Simulation summary

| Crystal | Space group | observed | Theory | Remark | Result |
|---|---|---|---|---|---|
| barium peroxide | Immm | BaO2 (I4/mmm): volume = 16.52 Å³/atom (diffraction) | MACE-MPA-0 (machine-learned potential) | - | volume 18.7 Å³/atom |
| Ca2FeCo3Si2P2 | C2 | - | r2SCAN meta-GGA | without LO-TO splitting | top optical phonon 413 cm-1 |
| LaSbO3 | R3m | - | r2SCAN meta-GGA | - | calculated smallest direct gap 3.968 eV |
| Mn3Al | Fm-3m | - | WC | not the ground state | density of states within about 0.2 eV of the Fermi level 1.224 states/eV per atom; mean Fermi velocity 1.419 10⁵ m/s; spin polarisation near the Fermi level 59.49 %; largest spin moment on one atom 2.709 μB |